Computed values

## rock-salt CaTe, at 1.5 GPa
DFT-PBEsol results
volume per atom: 30 Å3/atom
experimental value: CaTe (Fm-3m) at ambient pressure: volume = 31.93 Å³/atom (diffraction)

## hcp Cd in P63/mmc
PET-OMAD-S (machine-learned potential) results
volume per atom: 21 Å3/atom
experimental value: volume = 21.59 Å³/atom (diffraction)

## YTe in P-6m2
DFT-PBEsol results
volume per atom: 28 Å3/atom
experimental value: YTe (Fm-3m): volume = 28.57 Å³/atom (diffraction)

## zinc-blende BeSe in F-43m, -1.2% uniaxial strain along [110]
DFT-PBEsol results
volume per atom: 17 Å3/atom

## Ga3AlAs4 in P-4m2
DFT-PBEsol results
volume per atom: 23 Å3/atom

## PdMgF6 in R-3
PET-OMAD-S (machine-learned potential) results
volume per atom: 12 Å3/atom
experimental value: volume = 12.06 Å³/atom (diffraction)

## zinc-blende ZnS in F-43m, -1.6% uniaxial strain along [111]
Stillinger-Weber (force field) results
volume per atom: 20 Å3/atom
experimental value: unstrained ZnS (F-43m): volume = 20.51 Å³/atom (diffraction)

## cubic double perovskite Ba2ZnWO6
PET-OMAD-S (machine-learned potential) results
volume per atom: 13 Å3/atom
experimental value: volume = 13.37 Å³/atom (diffraction)

## rock-salt BaTe in Fm-3m, +1.5% uniaxial strain along [001]
PET-MAD-S 1.6 (machine-learned potential) results
volume per atom: 44 Å3/atom
experimental value: unstrained BaTe (Fm-3m): volume = 42.62 Å³/atom (diffraction)

## BaCO3 in R3m, +3% uniaxial strain along [0001]
MACE-MPA-0 (machine-learned potential) results
volume per atom: 16 Å3/atom
experimental value: unstrained BaCO3 (Pnma): volume = 15.22 Å³/atom (diffraction)

## HfSiC2 in R3m
MACE-MPA-0 (machine-learned potential) results
volume per atom: 13 Å3/atom

## Mo2TaWN2 in P4mm
DFT-PBEsol results
volume per atom: 12 Å3/atom

## rock-salt TiN, at 3 GPa
GFN1-xTB (tight binding) results
volume per atom: 9 Å3/atom
experimental value: TiN (Fm-3m) at ambient pressure: volume = 9.51 Å³/atom (diffraction)

## alpha-KHF2 in I4/mcm
revPBE results
volume per atom: 15 Å3/atom
experimental value: volume = 13.68 Å³/atom (diffraction)

## SnSi3 in P-4m2
GFN1-xTB (tight binding) results
volume per atom: 24 Å3/atom

## hexagonal CdSe
DFT-PBEsol results
volume per atom: 28 Å3/atom
experimental value: volume = 28.05 Å³/atom (diffraction)